Crystal, Symmetry, Method, Remark, Static dielectric constant κ, measured
BaFe2O(BO3)2, R32, r²SCAN+U and HSE06, -, 7, -
bismuth chromium oxide BiCrO4, "Cmcm, no. 63", r²SCAN+U and HSE06, has imaginary modes, 26, -
TeSe5, "C2, no. 5", r²SCAN and r²SCAN+rVV10, -, 15, -
barium zinc iridium oxide Ba2ZnIrO6, "Fm-3m, no. 225", r²SCAN and HSE06, -, 26, -
zinc vanadium oxide ZnV3O8, "Iba2, no. 45", r²SCAN+U and HSE06, -, 12, -
GaSe, P-6m2, r²SCAN and r²SCAN+rVV10, -, 9, "static permittivity = 9.8 (in the basal plane, infrared channel spectra)"
Sr5(AsO4)3F apatite, -, r2SCAN meta-GGA, -, 10, -
La2Cu2O2SeS, "P4mm, no. 99", r2SCAN meta-GGA, -, 20, -
LiInRh4O8, F-43m, r2SCAN meta-GGA, -, 11, -
Sb2O(SO4)2, "P41212, no. 92", r2SCAN meta-GGA, -, 22, -
La2O2(O2), "C2/m, no. 12", r2SCAN meta-GGA, -, 16, -
calcium hexaborate, "P21/c, no. 14", r2SCAN meta-GGA, -, 6, -
rubidium cadmium chloride Rb4CdCl6, "R-3c, no. 167", r²SCAN and r²SCAN+rVV10, -, 5, -
strontium nickel tin oxide SrNi2Sn2O7, "I4/mmm, no. 139", r²SCAN+U and HSE06, -, 26, -
YBi2O4Cl, "P4/mmm, no. 123", r2SCAN meta-GGA, -, 24, -
bismuth gold sulfide BiAuS2, "R-3m, no. 166", r²SCAN and r²SCAN+rVV10, -, 28, -
Ca2AsPO7, "Cm, no. 8", r2SCAN meta-GGA, -, 8, -
Pr4NS3Cl3, "P63mc, no. 186", r2SCAN meta-GGA, -, 15, -
Ba2BN2F, "Pnma, no. 62", r2SCAN meta-GGA, -, 13, -
YAuSe2, Pmn21, r²SCAN and r²SCAN+rVV10, -, 20, -
coesite (SiO2), C2/c, r2SCAN meta-GGA, -, 5, SiO2 (amorphous): static permittivity = 3.9 (298 K)
Sr5As3H, "P63/mcm, no. 193", r²SCAN and r²SCAN+rVV10, -, 26, -
nickel aluminum fluoride NiAlF5, "Immm, no. 71", r²SCAN+U and HSE06, -, 6, -
Cu3TaTe2Se2, "Cmm2, no. 35", r²SCAN and r²SCAN+rVV10, -, 8, -
scottyite (BaCu2Si2O7), -, r²SCAN and HSE06, -, 9, -
BaSr2(PO4)2, "R-3m, no. 166", r2SCAN meta-GGA, -, 12, -
tungsten molybdenum selenide WMoSe4, "P-6m2, no. 187", r²SCAN and r²SCAN+rVV10, -, 13, -
TeSe3O9, Cc, r2SCAN meta-GGA, -, 13, -
PtSnO4, I41md, r2SCAN meta-GGA, -, 12, -
AlSiSe, "R-3m, no. 166", r²SCAN and r²SCAN+rVV10, -, 9, -
Sr3Ga3Ge2NbO14, "P321, no. 150", r2SCAN meta-GGA, -, 15, -
BiGa2AlO6, C2/c, r2SCAN meta-GGA, has imaginary modes, 23, -